Computed values

Q: What does DFT-PBEsol give for a (10-10) thin film of NW (roughly 8 Å in thickness, outermost W sites occupied by In)?
A: The density of states N(E) averaged over approximately E<sub>F</sub> ± 0.2 eV is 0.423 states/eV per atom.

Task: estimate the rVV10 result for a free-standing 2D crystal of ordered GeS<sub>0.5</sub>Se<sub>0.5</sub> (P2<sub>1</sub>/m, no. 11) (N = 4 layers).
Answer: cleavage energy E<sub>cl</sub> 0.6 J/m^2

Q: What does RPBE give for neutral Ni<sub>Si</sub> in CoNiSi<sub>4</sub> (P4/mmm, no. 123) (24-atom simulation cell, with respect to the elemental phases) (remark: doubtful: it includes the strain energy of another functional's geometry)?
A: The E<sub>f</sub> is 0.9 eV.

Task: estimate the PBEsol+D3(BJ) result for the BaBiClO<sub>2</sub>(100) surface (Cmcm, no. 63) (slab thickness = 8.7 Å).
Answer: computed electronic band gap 1.7 eV
In experiments on bulk BaBiClO2 (Cmcm), the band gap is 3.71 eV (powder, UV-vis diffuse reflectance).

Task: estimate the DFT-PBEsol result for AsB<sub>3</sub>BiSb (P3m1, no. 156).
Answer: computed electronic band gap 0.4 eV

Q: What does vdW-DF-cx give for the N<sub>5</sub>Sc<sub>3</sub>Y<sub>2</sub>(110) surface (I4/mmm, no. 139) (slab thickness = 4.7 Å) (remark: doubtful: it includes the strain energy of another functional's geometry)?
A: The γ<sub>surf</sub> is 1.3 J/m^2.

Q: What does MACE-MPA-0 (machine-learned potential) give for the ordered Sn<sub>0.5</sub>Ge<sub>0.5</sub>N(010) surface (Ima2, no. 46) (slab thickness = 11.7 Å)?
A: The γ<sub>surf</sub> is 0.7 J/m^2.

Q: What does PBE+D3(BJ) give for ordered Al<sub>0.5</sub>In<sub>0.5</sub>N (Cm, no. 8) (remark: doubtful: it includes the strain energy of another functional's geometry)?
A: The enthalpy of formation is -0.7 eV/atom.

Task: estimate the optB88-vdW result for S<sub>4</sub>Se<sub>2</sub>W<sub>3</sub> (Cm, no. 8).
Answer: V/N 19 Å³ per atom

Task: estimate the MEAM (force field) result for the zinc-blende AlN(110) surface (slab thickness = 13.8 Å).
Answer: γ<sub>surf</sub> 1.8 J/m^2

Q: What does DFT (LDA) give for the Au<sub>2</sub>Ga<sub>2</sub>In(0001) surface (P6<sub>3</sub>/mmc, no. 194) (slab thickness = 12.8 Å)?
A: The density of states N(E) averaged over approximately E<sub>F</sub> ± 0.2 eV is 0.376 states/eV per atom.

Q: What does LAK give for a neutral Cd interstitial in defect chalcopyrite CdAl2Se4 (I-4) (35-atom cell, from the pure elements) (remark: doubtful: it includes the strain energy of another functional's geometry)?
A: The E<sub>f</sub> is 3.9 eV.

Q: What does DFT (r2SCAN) give for B<sub>C</sub> (site 4 of 4) in ordered Ge<sub>0.5</sub>SiSn<sub>0.5</sub>C (P3m1, no. 156) (1 of 12 replaced)?
A: The density of states N(E) averaged over approximately E<sub>F</sub> ± 0.4 eV is 0.054 states/eV per atom.

Task: estimate the DFT (LDA) result for a sheet of NbWTe4 (Cm) (2 layers).
Answer: density of states N(E) averaged over approximately E<sub>F</sub> ± 0.2 eV 0.567 states/eV per atom

Task: estimate the B3LYP result for a neutral S vacancy (site 1 of 3) in Mo2S3Se (P-3m1) (36-atom cell).
Answer: computed largest energy gap near the Fermi level 0.712 eV and computed energy separation between the highest filled and lowest empty states 0.712 eV
Measurements on Mo2S3Se (alloy, P63/mmc) find an optical gap of 1.79 eV (1 layer, photoluminescence).

Q: What does PET-OMat-S (machine-learned potential) give for Heusler FeCo2Ge (Fm-3m)?
A: The V/N is 12 Å³ per atom.

Q: What does DFT-PBE give for Sn<sub>Ti</sub> (site 2 of 2) in N<sub>7</sub>Ti<sub>4</sub>Zr<sub>3</sub> (Immm, no. 71) (doped with 12.5% tin)?
A: The density of states N(E) averaged over approximately E<sub>F</sub> ± 0.4 eV is 0.430 states/eV per atom.

Task: estimate the PBEsol+D3(BJ) result for a neutral I-on-S antisite (site 3 of 4) in Sb4S4BrI3 (Pm) (24-atom cell, from the pure elements) (remark: doubtful: it includes the strain energy of another functional's geometry).
Answer: E<sub>f</sub> 0.8 eV

Task: estimate the PET-MAD-S 1.6 (machine-learned potential) result for ordered Zn<sub>0.8</sub>Cd<sub>0.2</sub>S<sub>0.8</sub>Se<sub>0.2</sub> (Cm, no. 8).
Answer: Hill-averaged shear modulus G<sub>H</sub> 28.42 GPa, Hill Young's modulus E<sub>H</sub> 74.90 GPa, highest zone-center phonon frequency of the computed cell 326.3 1/cm, E<sub>mix</sub> (ref. Cd<sub>5</sub>S<sub>4</sub>Se and Zn<sub>5</sub>S<sub>4</sub>Se, both Imm2) 7.895 meV atom⁻¹, isotropic Poisson ratio (VRH) 0.318 and longitudinal sound velocity v<sub>l</sub> (polycrystalline) 4.841 km/s

Q: What does DFT-PBE give for SrPbTe2 (R-3m)?
A: The computed electronic band gap is 1.6 eV.

Q: What does r2SCAN+D3(BJ)-ATM give for Nb<sub>5</sub>O<sub>15</sub>Ta (P1, no. 1) (remark: doubtful: it includes the strain energy of another functional's geometry)?
A: The enthalpy of formation is -2.9 eV/atom.

Task: estimate the DFT (LDA) result for SrLaGe4 (P6/mmm).
Answer: unit cell dimension a 4.370 Å, lattice constant c 8.495 Å, ρ<sub>calc</sub> 6.111 g/cm³, average nearest-neighbor distance ⟨d<sub>NN</sub>⟩ 2.781 Å and minimum interatomic distance 2.523 Å

Task: estimate the DFT-PBEsol result for the Al<sub>3</sub>AsP<sub>2</sub>(11-20) surface (P3m1, no. 156) (slab thickness = 9.8 Å).
Answer: γ<sub>surf</sub> 0.9 J/m^2

Task: estimate the DFT-PBEsol result for O<sub>N</sub> (site 1 of 2) in C<sub>2</sub>Hf<sub>5</sub>N<sub>3</sub> (C2/m, no. 12) (1 of 9 replaced).
Answer: density of states N(E) averaged over approximately E<sub>F</sub> ± 0.4 eV 0.230 states/eV per atom

Task: estimate the DFT-PBE result for hexagonal Y2O2S (P-3m1).
Answer: V/N 17 Å³ per atom

Task: estimate the DFT-PBEsol result for Mg<sub>3</sub>O<sub>6</sub>Te (R-3, no. 148).
Answer: unit cell dimension a 8.618 Å and lattice constant c 10.37 Å
In experiments on Mg3O6Te (R-3), a = 8.597, c = 10.316 Å (rhombohedral Mg3O6Te type, X-ray diffraction).

Q: What does DFT (r2SCAN) give for the AuCuSn<sub>2</sub>(11-20) surface (P-6m2, no. 187) (slab thickness = 8.5 Å) (remark: doubtful: it includes the strain energy of another functional's geometry)?
A: The γ<sub>surf</sub> is 0.8 J/m^2.

Q: What does MACE-MPA-0 (machine-learned potential) give for ordered Hf<sub>0.75</sub>Zr<sub>0.25</sub>N (Imm2, no. 44)?
A: The Hill-averaged shear modulus G<sub>H</sub> is 149.8 GPa, the Hill Young's modulus E<sub>H</sub> is 376.9 GPa, the isotropic Poisson ratio (VRH) is 0.258, the longitudinal sound velocity v<sub>l</sub> (polycrystalline) is 6.187 km/s, the polycrystalline transverse sound velocity is 3.532 km/s and the Θ<sub>D</sub> (elastic) is 513.2 K.

Task: estimate the DFT (LDA) result for a free-standing 2D crystal of BN.
Answer: EA 1.5 eV

Q: What does hybrid DFT (HSE06) give for the O<sub>2</sub>Ti(010) surface (Pnma, no. 62) (slab thickness = 5.7 Å)?
A: The computed minimum direct band gap is 4.991 eV.
When bulk O2Ti (anatase, I41/amd) is measured, the smallest direct gap is 3.98 eV (experiment quoted from earlier work).

Task: estimate the DFT-PBE result for the InN<sub>3</sub>ScY(010) surface (Imm2, no. 44) (slab thickness = 9.5 Å).
Answer: computed electronic band gap 1.3 eV

Q: What does PBE+D4 give for neutral In<sub>Se</sub> (site 1 of 2) in ε-InSe (32-atom supercell at -2% equibiaxial strain parallel to (0001), In-rich growth conditions) (remark: doubtful: it includes the strain energy of another functional's geometry)?
A: The E<sub>f</sub> is 1.5 eV.